DFT results

HfMoN2 (space group P-3m1); PBEsol; bulk elastic modulus: 315 GPa
YZnNi4 (space group Cmmm); MACE-MPA-0 (machine-learned potential); bulk elastic modulus: 130 GPa
RuCoNi2Si8 (space group Cm); SevenNet-0 (machine-learned potential); bulk elastic modulus: 148 GPa
LaPd5 (space group P6/mmm); MACE-MPA-0 (machine-learned potential); bulk elastic modulus: 115 GPa
Hf3WC4 (space group R-3m); SevenNet-0 (machine-learned potential); bulk elastic modulus: 273 GPa
MgBe2N2 (space group P-3m1); CHGNet 0.3.0 (machine-learned potential); bulk elastic modulus: 178 GPa
ordered ZnSe0.4Te0.6 (space group R3m); Stillinger-Weber (force field); bulk elastic modulus: 73 GPa
ordered ZrAs1.25P0.75 (space group Pm); PET-OMAD-S (machine-learned potential); bulk elastic modulus: 119 GPa
HfTaSi2 (space group P4/mmm); LDA; bulk elastic modulus: 156 GPa
Heusler LiAg2In; PBEsol; bulk elastic modulus: 76 GPa
L12 PtNi3, on the lattice of MnNi3; PET-OMat-S (machine-learned potential); bulk elastic modulus: 285 GPa
ordered W0.5Mo0.5SSe (space group P-6m2); PET-OMat-S+D3(BJ) (machine-learned potential); bulk elastic modulus: 59 GPa
zinc-blende aluminum monophosphide; GFN1-xTB (tight binding); bulk elastic modulus: 70 GPa; vs measured: bulk modulus 95 GPa
hexagonal cadmium(II) telluride, started as Cmc21; PET-OMat-S (machine-learned potential); bulk elastic modulus: 32 GPa; vs measured: CdTe (cubic, F-43m): bulk modulus 42.4 GPa (298 K)
NiCuAl (space group P3m1); PET-OMat-S (machine-learned potential); bulk elastic modulus: 134 GPa
delta-niobium(III) nitride, on the lattice of ZrN; PBE; bulk elastic modulus: 175 GPa; vs measured: NbN (Fm-3m): bulk modulus 319 GPa (on a polycrystal)
In3PAs2 (space group P3m1); PBE; bulk elastic modulus: 51 GPa
FeCo2Ni (space group I4/mmm); EAM (force field); bulk elastic modulus: 162 GPa
diamond-structure Pb (space group Fd-3m); PBEsol; bulk elastic modulus: 31 GPa; vs measured: Pb (fcc, Fm-3m): bulk modulus 43 GPa
CsCl-type MgPd (space group Pm-3m); PBE; bulk elastic modulus: 94 GPa
fcc Ir (space group Fm-3m); r²SCAN; bulk elastic modulus: 378 GPa; vs measured: bulk modulus 355 GPa (fcc, 300 K)
Li3La (space group P4/mmm); PET-OMAD-S (machine-learned potential) (remark: doubtful: the cell is unstable against strain in DFT); bulk elastic modulus: 51 GPa
HfTi2V3N6 (space group C2/m); PET-OMAD-S (machine-learned potential); bulk elastic modulus: 276 GPa
In4SeS3 (space group P1); PET-OMAD-S+D3(BJ) (machine-learned potential); bulk elastic modulus: 52 GPa